DFT results

At the HSE06 level, K2Li2BaNiAs2S2 in Pmma shows a calculated band gap of 1.50 eV. At the r2SCANh level, Hg2Cd2TeSe3 in C2 shows a calculated band gap of 0.66 eV. At the DD-r2SCANH with spin-orbit coupling level, LaLuSe3 in Cmcm shows a calculated band gap of 1.36 eV. At the r²SCAN level, U2Tc3Si5 in P4/mnc shows a calculated band gap of 0.00 eV. According to HSE06, BeB10C4 in C2 has a calculated band gap of 2.16 eV. According to r²SCAN, LiCdInI3Br in Pnma has a calculated band gap of 2.17 eV. At the HSE06 level, Ca2MgHg3O6 in P63/mcm shows a calculated band gap of 3.59 eV. At the HSE06 level, Ca3LaSb3 in R-3 shows a calculated band gap of 0.71 eV. In experiments on KSb (P21/c), the band gap is 0.9 eV. According to HSE06, KSb in P21/c has a calculated band gap of 1.23 eV. According to HSE06, Sr2MgN2 in I4/mmm has a calculated band gap of 0.31 eV. According to G0W0 with spin-orbit coupling, Sr13Bi6O4 in Cm has a calculated band gap of 1.24 eV. Experiment gives PbTe (Fm-3m) a band gap of 0.19 eV (rock salt, 4 K, earlier experiment). At the HSE06 level, altaite (lead monotelluride) shows a calculated band gap of 1.15 eV. At the HSE06 level, Li11Ti5O16 in P-1 shows a calculated band gap of 0.94 eV. According to HSE06, pyrochlore samarium zirconate (remark: 4f levels left out) has a calculated band gap of 4.84 eV. According to HSE06, Rb4Cd2WO2F10 in Pm has a calculated band gap of 4.73 eV. According to r²SCAN, Zn4PS2I in I-42m has a calculated band gap of 1.80 eV.